Simulation summary

| Crystal | Space group | Case | Functional | Remark | Result | lab value |
|---|---|---|---|---|---|---|
| orthorhombic ordered Sr$_{2}$Sb$_{0.25}$As$_{0.75}$ | Amm2 | - | MACE-MPA-0 (machine-learned potential) | - | compression modulus 29 GPa | - |
| orthorhombic TiPdSi$_{2}$ | Pmn2$_{1}$ | - | PET-OMat-S (machine-learned potential) | - | compression modulus 147 GPa | - |
| tetragonal YScAu | I4mm | - | LAK | - | volume per atom 25 A^3/atom | - |
| Rh2SbAsSe2 | P21 | - | r2SCAN+SOC | - | m$_{e}$* 0.41 m₀ | - |
| wurtzite AlAs | - | uniaxially strained by +2.4% along [0001] | GW (G₀W₀@HSE06) | - | calculated lowest direct band-gap energy E$_{dir}$ 3.042 eV | unstrained AlAs (F-43m): smallest direct gap = 3.02 eV (300 K) |
| tetragonal ordered Ba$_{0.75}$Ca$_{0.25}$Se | P4/mmm | - | DFT (PBEsol) | - | elastic stiffness constant C$_{13}$ 14.51 GPa; elastic stiffness constant C$_{33}$ 97.53 GPa; elastic stiffness constant C$_{44}$ 16.60 GPa; ν (Hill average) 0.259; polycrystalline P-wave velocity 3.912 km/s; transverse wave speed c$_{T}$ in a polycrystalline solid 2.230 km/s | - |
| tetragonal CaMgIn | P4/nmm | - | DFT (r2SCAN) | - | density 3.561 g/cm^3; average nearest-neighbor distance 3.111 Å; a 4.488 Å; lattice constant c 8.298 Å; avg. NN distance at the In site (9 neighbors) 3.181 Å | - |
| tetragonal CuHg$_{2}$InTe$_{4}$ | I$\bar{4}$2m | - | DFT (PBEsol) | - | compression modulus 46 GPa | - |
| trigonal Ba$_{3}$SrNb$_{2}$O$_{9}$ | P$\bar{3}$m1 | -3% (10$\bar{1}$0) biaxial strain | SevenNet-0 (machine-learned potential) | - | volume per atom 16 A^3/atom | unstrained Ba3SrNb2O9 (P63/mmc): volume = 16.33 Å³/atom (diffraction) |
| rocksalt CdSe | - | (001) biaxial strain, ε$_{∥}$ = +2%, ε$_{⊥}$ = 0 | PET-OMat-S (machine-learned potential) | - | strain-induced change in total energy 7.905 meV/atom; average of the two in-plane principal stresses (tension taken as positive) 2.473 GPa | - |
| monoclinic ordered YTa$_{0.5}$Nb$_{0.5}$Se$_{4}$ | C2 | - | rev-vdW-DF2 | - | DOS near E$_{F}$ (about ±0.4 eV) 0.113 states/eV per atom | - |
| orthorhombic YGa$_{3}$N$_{4}$ | Pmm2 | - | DFT (r2SCAN) | doubtful: two programs disagree under PBEsol | orientationally averaged electronic relative permittivity ε$_{r}$,∞ 6.121; mean long-wavelength refractive index 2.474 | - |
| tetragonal Ba$_{2}$CoAuN | P4/mmm | - | hybrid DFT (HSE06) | - | lowest ω$_{opt}$(Γ) (< 0 if imaginary) 41.23 1/cm | - |
| tetragonal YBiV$_{2}$O$_{8}$ | I$\bar{4}$m2 | - | DFT (r2SCAN) | - | transverse wave speed c$_{T}$ in a polycrystalline solid 2.919 km/s; Debye temperature derived from elastic moduli 406.6 K | - |
| tetragonal LaYRu$_{2}$Si$_{2}$ | P4mm | - | DFT (PBEsol) | without LO-TO splitting | highest phonon wavenumber at q = 0 (without LO–TO splitting) 359 1/cm | - |
| trigonal AlNbMo$_{4}$ | P$\bar{3}$m1 | - | hybrid DFT (HSE06) | - | volume per atom 16 A^3/atom | - |